Task: estimate the r²SCAN+D3 result for Nb2CCl2 (R-3m, No. 166).
Answer: ΔHf -1.22 eV per atom

In experiments on AgGaSe2 (I-42d), the formation enthalpy is -239.4 kJ/mol (298 K, EMF).
Q: What does r²SCAN+rVV10 give for chalcopyrite silver gallium selenide (I-42d, No. 122)?
A: The ΔHf is -0.52 eV per atom.

Task: estimate the optB86b-vdW result for Li2ErBiTe4 (R-3m).
Answer: ΔHf -0.92 eV per atom

Measurements on RhSb3 (Im-3) find a formation enthalpy of -0.35 eV per atom (give or take 0.022, by direct synthesis calorimetry).
Q: What does DFT (PBE) give for skutterudite rhodium triantimonide?
A: The ΔHf is -0.39 eV per atom.

Task: estimate the r²SCAN+rVV10 result for Cs2SiBr6 (Fm-3m, No. 225).
Answer: ΔHf -1.40 eV per atom

Experimentally, ZrO2 (baddeleyite, P21/c) has a formation enthalpy of -258.2 kcal/mol.
Q: What does r²SCAN+rVV10 give for ZrO2 (P4/n)?
A: The ΔHf is -3.77 eV per atom.

Task: estimate the HSE06 hybrid DFT result for Li2BeC2O6 (P1, No. 1).
Answer: ΔHf -1.93 eV per atom

Q: What does r2SCAN meta-GGA give for PtNi3Si2 (P-62m, No. 189) (NSP calculation)?
A: The ΔHf is -0.57 eV per atom.

Task: estimate the r²SCAN+rVV10 result for V6Nb8K8O39 (P-3m1, No. 164).
Answer: ΔHf -2.71 eV per atom

Experiment gives LiMoN2 (R3) a formation enthalpy of -390 kJ/mol (high-temperature calorimetry).
Task: estimate the r²SCAN+rVV10 result for LiMoN2 (R3m).
Answer: ΔHf -0.67 eV per atom

Q: What does DFT (PBE) give for Rh2NbLi (Fm-3m, No. 225)?
A: The ΔHf is -0.46 eV per atom.

Q: What does r²SCAN+rVV10 give for CuTiSiAs (P4/nmm, No. 129)?
A: The ΔHf is -0.53 eV per atom.

Q: What does r2SCAN meta-GGA give for AuAcTe (Pnma, No. 62)?
A: The ΔHf is -1.36 eV per atom.

Q: What does r2SCAN meta-GGA give for MgH5B (F222, No. 22)?
A: The ΔHf is -0.20 eV per atom.

Task: estimate the r²SCAN+rVV10 result for CrMn3Te4 (I-42m, No. 121).
Answer: ΔHf -0.44 eV per atom

Q: What does r2SCAN meta-GGA give for Be2Pt6GdRb (P6/mmm, No. 191)?
A: The ΔHf is -0.68 eV per atom.

Q: What does r2SCAN meta-GGA give for IrFe2MnO8 (P2, No. 3)?
A: The ΔHf is -1.42 eV per atom.

Task: estimate the HSE06 hybrid DFT result for SrBiO2Cl (Cmcm).
Answer: ΔHf -2.05 eV per atom

Q: What does DFT (PBE) give for Cs5Cl4 (C2/m, No. 12)?
A: The ΔHf is -1.75 eV per atom.

Experimentally, Fe2P (P-62m) has a formation enthalpy of -0.564 eV/atom (298 K).
Q: What does r2SCAN meta-GGA give for allabogdanite (diiron phosphide) (Pnma, No. 62)?
A: The ΔHf is -0.32 eV per atom.

Q: What does r2SCAN meta-GGA give for Bi4PtPd5 (Pmm2, No. 25)?
A: The ΔHf is -0.22 eV per atom.

Task: estimate the rev-vdW-DF2 result for CdTlO2F (R-3m, No. 166).
Answer: ΔHf -1.22 eV per atom

Q: What does DFT (PBE) give for Hf2VO6 (P42/mnm)?
A: The ΔHf is -3.00 eV per atom.

Q: What does r2SCAN meta-GGA give for Sr4MnO5 (Pmmm)?
A: The ΔHf is -2.77 eV per atom.